First-principles data

Pb2SSe [P4/mmm], (110) biaxial strain, ε = +2.4%
functional: PET-OMat-S (machine-learned potential)
cell volume per atom: 29.8 A^3/atom

AuAgI2 [P3m1]
functional: PET-OMat-S+D3(BJ) (machine-learned potential)
lowest ω_opt(Γ) (< 0 if imaginary): -43.40 cm^-1

SnInPt [F-43m], uniaxial [001] strain of +3.6%, laterally clamped
functional: DFT-PBEsol
electronic density of states near the Fermi level (within about 0.2 eV): 0.328 states/eV per atom
avg. Fermi velocity vF: 10.03 10⁵ m/s
strain energy per atom: 12.97 meV/atom
uniaxial tensile stress (negative in compression): 5.070 GPa

NbTaNa2O6 [P4/mmm], (001) biaxial strain, ε = -4.5%
functional: LAK
theoretical lowest direct bandgap: 2.956 eV

Cu3Br2I [I4/mmm]
functional: MACE-MPA-0 (machine-learned potential)
enthalpy of formation: -0.14 eV per atom

CaRuO3 [Imma]
functional: revPBE
remark: doubtful: it includes the strain energy of another functional's geometry
enthalpy of formation: -1.63 eV per atom

Al2PBi [P3m1]
functional: DFT-PBEsol
lowest ω_opt(Γ) (< 0 if imaginary): 24.95 cm^-1

1T-SnSSe, (0001) biaxial strain, ε = +0.8%
functional: GW (G0W0 from PBE)
theoretical Eg: 1.20 eV
expt.: SnSSe (alloy, P-3m1): band gap 1.59 eV (nanostructure, diffuse reflectance)

MoWS3Se, nanosheet, uniaxial strain εyy = +1.6%, y in-plane and ⊥ shortest lattice vector
functional: GFN1-xTB (tight binding)
directionally averaged hole effective mass (harmonic mean): 1.348 m_0
strain energy per atom: 2.204 meV/atom
uniaxial stress (tension positive): 1.418 N/m

NiMnS2 [R3m]
functional: MACE-MPA-0 (machine-learned potential)
remark: not the ground state; doubtful: it includes the strain energy of another functional's geometry
enthalpy of formation: -0.47 eV per atom

GaAlSc2O6 [Cm], pressure: 4 GPa
functional: DFT-PBEsol
remark: doubtful
directionally averaged hole effective mass (harmonic mean): 1.587 m_0

AlFeLa2O6 [P4/mmm]
functional: DFT-PBEsol
enthalpy of formation: -2.96 eV per atom